r2SCAN+rVV10 predicts that Mg4Nb2O9 in P-3c1 has a lattice thermal conductivity along a at 300 K by the Boltzmann equation in r2SCAN of 8.05 W/(m K), a lattice thermal conductivity along b at 300 K by the Boltzmann equation in r2SCAN of 8.05 W/(m K), a lattice thermal conductivity along c at 300 K by the Boltzmann equation in r2SCAN of 8.47 W/(m K), a free path beyond which half of the heat is carried at 300 K by the Boltzmann equation in r2SCAN of 54.0 nm, a mean lattice thermal conductivity with one isotope of each element at 300 K by the Boltzmann equation in r2SCAN of 8.30 W/(m K) and a share of the heat-carrying phonons' scattering that is by four-phonon collisions at 300 K by the Boltzmann equation in r2SCAN of 4.3 %.

r2SCAN gives K3Ge3N5 in #2 a lattice thermal conductivity along a at 300 K by the Boltzmann equation in r2SCAN of 4.06 W/(m K), a lattice thermal conductivity along b at 300 K by the Boltzmann equation in r2SCAN of 3.64 W/(m K), a lattice thermal conductivity along c at 300 K by the Boltzmann equation in r2SCAN of 4.25 W/(m K), a free path beyond which half of the heat is carried at 300 K by the Boltzmann equation in r2SCAN of 50.3 nm, a mean lattice thermal conductivity with one isotope of each element at 300 K by the Boltzmann equation in r2SCAN of 3.96 W/(m K) and a share of the heat-carrying phonons' scattering that is by four-phonon collisions at 300 K by the Boltzmann equation in r2SCAN of 7.2 %.

r2SCAN gives defect chalcopyrite ZnAl2Te4 a lattice thermal conductivity along a at 300 K by the Boltzmann equation in r2SCAN of 6.00 W/(m K), a lattice thermal conductivity along b at 300 K by the Boltzmann equation in r2SCAN of 6.00 W/(m K), a lattice thermal conductivity along c at 300 K by the Boltzmann equation in r2SCAN of 6.56 W/(m K), a free path beyond which half of the heat is carried at 300 K by the Boltzmann equation in r2SCAN of 99.7 nm, a mean lattice thermal conductivity with one isotope of each element at 300 K by the Boltzmann equation in r2SCAN of 6.39 W/(m K) and a share of the heat-carrying phonons' scattering that is by four-phonon collisions at 300 K by the Boltzmann equation in r2SCAN of 8.0 %.

r2SCAN predicts that ScAl(BO3)2 in #148 has a lattice thermal conductivity along a at 300 K by the Boltzmann equation in r2SCAN of 22.80 W/(m K), a lattice thermal conductivity along b at 300 K by the Boltzmann equation in r2SCAN of 22.80 W/(m K), a lattice thermal conductivity along c at 300 K by the Boltzmann equation in r2SCAN of 19.77 W/(m K), a free path beyond which half of the heat is carried at 300 K by the Boltzmann equation in r2SCAN of 44.8 nm, a mean lattice thermal conductivity with one isotope of each element at 300 K by the Boltzmann equation in r2SCAN of 21.98 W/(m K) and a share of the heat-carrying phonons' scattering that is by four-phonon collisions at 300 K by the Boltzmann equation in r2SCAN of 3.1 %.

r2SCAN gives ordered Ba0.5Ca0.5O in #62 a lattice thermal conductivity along a at 300 K by the Boltzmann equation in r2SCAN of 3.09 W/(m K), a lattice thermal conductivity along b at 300 K by the Boltzmann equation in r2SCAN of 4.66 W/(m K), a lattice thermal conductivity along c at 300 K by the Boltzmann equation in r2SCAN of 3.32 W/(m K), a free path beyond which half of the heat is carried at 300 K by the Boltzmann equation in r2SCAN of 22.8 nm, a mean lattice thermal conductivity with one isotope of each element at 300 K by the Boltzmann equation in r2SCAN of 3.70 W/(m K) and a share of the heat-carrying phonons' scattering that is by four-phonon collisions at 300 K by the Boltzmann equation in r2SCAN of 6.9 %.

r2SCAN gives CaSO3 in #148 a lattice thermal conductivity along a at 300 K by the Boltzmann equation in r2SCAN of 1.28 W/(m K), a lattice thermal conductivity along b at 300 K by the Boltzmann equation in r2SCAN of 1.28 W/(m K), a lattice thermal conductivity along c at 300 K by the Boltzmann equation in r2SCAN of 1.79 W/(m K), a free path beyond which half of the heat is carried at 300 K by the Boltzmann equation in r2SCAN of 9.1 nm, a mean lattice thermal conductivity with one isotope of each element at 300 K by the Boltzmann equation in r2SCAN of 1.45 W/(m K) and a share of the heat-carrying phonons' scattering that is by four-phonon collisions at 300 K by the Boltzmann equation in r2SCAN of 27.2 %.

r2SCAN gives thortveitite (Sc2Si2O7) in #12 a lattice thermal conductivity along a at 300 K by the Boltzmann equation in r2SCAN of 9.82 W/(m K), a lattice thermal conductivity along b at 300 K by the Boltzmann equation in r2SCAN of 8.97 W/(m K), a lattice thermal conductivity along c at 300 K by the Boltzmann equation in r2SCAN of 9.84 W/(m K), a free path beyond which half of the heat is carried at 300 K by the Boltzmann equation in r2SCAN of 36.7 nm, a mean lattice thermal conductivity with one isotope of each element at 300 K by the Boltzmann equation in r2SCAN of 9.56 W/(m K) and a share of the heat-carrying phonons' scattering that is by four-phonon collisions at 300 K by the Boltzmann equation in r2SCAN of 16.0 %. As measured, it has a thermal conductivity of 9.3 W/(m K) (polycrystal, 295 K, steady-state thermoreflectance).

r2SCAN predicts that Y3InO6 in #36 has a lattice thermal conductivity along a at 300 K by the Boltzmann equation in r2SCAN of 3.21 W/(m K), a lattice thermal conductivity along b at 300 K by the Boltzmann equation in r2SCAN of 3.12 W/(m K), a lattice thermal conductivity along c at 300 K by the Boltzmann equation in r2SCAN of 4.55 W/(m K), a free path beyond which half of the heat is carried at 300 K by the Boltzmann equation in r2SCAN of 20.0 nm, a mean lattice thermal conductivity with one isotope of each element at 300 K by the Boltzmann equation in r2SCAN of 3.63 W/(m K) and a share of the heat-carrying phonons' scattering that is by four-phonon collisions at 300 K by the Boltzmann equation in r2SCAN of 8.8 %.

r2SCAN+rVV10 predicts that CuAl5Te8 in #111 has a lattice thermal conductivity along a at 300 K by the Boltzmann equation in r2SCAN of 5.86 W/(m K), a lattice thermal conductivity along b at 300 K by the Boltzmann equation in r2SCAN of 5.86 W/(m K), a lattice thermal conductivity along c at 300 K by the Boltzmann equation in r2SCAN of 4.06 W/(m K), a free path beyond which half of the heat is carried at 300 K by the Boltzmann equation in r2SCAN of 78.4 nm, a mean lattice thermal conductivity with one isotope of each element at 300 K by the Boltzmann equation in r2SCAN of 5.41 W/(m K) and a share of the heat-carrying phonons' scattering that is by four-phonon collisions at 300 K by the Boltzmann equation in r2SCAN of 10.4 %.

r2SCAN gives TaON in C2/m a lattice thermal conductivity along a at 300 K by the Boltzmann equation in r2SCAN of 6.73 W/(m K), a lattice thermal conductivity along b at 300 K by the Boltzmann equation in r2SCAN of 12.30 W/(m K), a lattice thermal conductivity along c at 300 K by the Boltzmann equation in r2SCAN of 6.79 W/(m K), a free path beyond which half of the heat is carried at 300 K by the Boltzmann equation in r2SCAN of 44.6 nm, a mean lattice thermal conductivity with one isotope of each element at 300 K by the Boltzmann equation in r2SCAN of 8.63 W/(m K) and a share of the heat-carrying phonons' scattering that is by four-phonon collisions at 300 K by the Boltzmann equation in r2SCAN of 7.0 %.

r2SCAN+rVV10 predicts that Ba5In2Sb6 in #55 has a lattice thermal conductivity along a at 300 K by the Boltzmann equation in r2SCAN of 1.18 W/(m K), a lattice thermal conductivity along b at 300 K by the Boltzmann equation in r2SCAN of 0.88 W/(m K), a lattice thermal conductivity along c at 300 K by the Boltzmann equation in r2SCAN of 1.60 W/(m K), a free path beyond which half of the heat is carried at 300 K by the Boltzmann equation in r2SCAN of 26.5 nm, a mean lattice thermal conductivity with one isotope of each element at 300 K by the Boltzmann equation in r2SCAN of 1.22 W/(m K) and a share of the heat-carrying phonons' scattering that is by four-phonon collisions at 300 K by the Boltzmann equation in r2SCAN of 5.5 %.

r2SCAN gives ordered Mg0.25Cd0.5Zn0.25O in #74 a lattice thermal conductivity along a at 300 K by the Boltzmann equation in r2SCAN of 5.31 W/(m K), a lattice thermal conductivity along b at 300 K by the Boltzmann equation in r2SCAN of 4.93 W/(m K), a lattice thermal conductivity along c at 300 K by the Boltzmann equation in r2SCAN of 4.70 W/(m K), a free path beyond which half of the heat is carried at 300 K by the Boltzmann equation in r2SCAN of 41.2 nm, a mean lattice thermal conductivity with one isotope of each element at 300 K by the Boltzmann equation in r2SCAN of 5.01 W/(m K) and a share of the heat-carrying phonons' scattering that is by four-phonon collisions at 300 K by the Boltzmann equation in r2SCAN of 11.4 %.

r2SCAN gives stannite-type Cu2CdSiTe4 a lattice thermal conductivity along a at 300 K by the Boltzmann equation in r2SCAN of 5.32 W/(m K), a lattice thermal conductivity along b at 300 K by the Boltzmann equation in r2SCAN of 5.32 W/(m K), a lattice thermal conductivity along c at 300 K by the Boltzmann equation in r2SCAN of 4.11 W/(m K), a free path beyond which half of the heat is carried at 300 K by the Boltzmann equation in r2SCAN of 117.2 nm, a mean lattice thermal conductivity with one isotope of each element at 300 K by the Boltzmann equation in r2SCAN of 5.00 W/(m K) and a share of the heat-carrying phonons' scattering that is by four-phonon collisions at 300 K by the Boltzmann equation in r2SCAN of 16.6 %.

r2SCAN gives behierite (TaBO4) a lattice thermal conductivity along a at 300 K by the Boltzmann equation in r2SCAN of 43.12 W/(m K), a lattice thermal conductivity along b at 300 K by the Boltzmann equation in r2SCAN of 43.12 W/(m K), a lattice thermal conductivity along c at 300 K by the Boltzmann equation in r2SCAN of 51.90 W/(m K), a free path beyond which half of the heat is carried at 300 K by the Boltzmann equation in r2SCAN of 187.1 nm, a mean lattice thermal conductivity with one isotope of each element at 300 K by the Boltzmann equation in r2SCAN of 46.21 W/(m K) and a share of the heat-carrying phonons' scattering that is by four-phonon collisions at 300 K by the Boltzmann equation in r2SCAN of 2.4 %.

r2SCAN predicts that Na2Ti3O7 in #11 has a lattice thermal conductivity along a at 300 K by the Boltzmann equation in r2SCAN of 1.48 W/(m K), a lattice thermal conductivity along b at 300 K by the Boltzmann equation in r2SCAN of 2.84 W/(m K), a lattice thermal conductivity along c at 300 K by the Boltzmann equation in r2SCAN of 2.01 W/(m K), a free path beyond which half of the heat is carried at 300 K by the Boltzmann equation in r2SCAN of 5.2 nm, a mean lattice thermal conductivity with one isotope of each element at 300 K by the Boltzmann equation in r2SCAN of 2.09 W/(m K) and a share of the heat-carrying phonons' scattering that is by four-phonon collisions at 300 K by the Boltzmann equation in r2SCAN of 17.6 %.

r2SCAN predicts that Cu6Zn3Sn3Se4S8 in #8 has a lattice thermal conductivity along a at 300 K by the Boltzmann equation in r2SCAN of 7.68 W/(m K), a lattice thermal conductivity along b at 300 K by the Boltzmann equation in r2SCAN of 6.74 W/(m K), a lattice thermal conductivity along c at 300 K by the Boltzmann equation in r2SCAN of 6.04 W/(m K), a free path beyond which half of the heat is carried at 300 K by the Boltzmann equation in r2SCAN of 232.8 nm, a mean lattice thermal conductivity with one isotope of each element at 300 K by the Boltzmann equation in r2SCAN of 6.86 W/(m K) and a share of the heat-carrying phonons' scattering that is by four-phonon collisions in r2SCAN at 300 K of 16.6 %.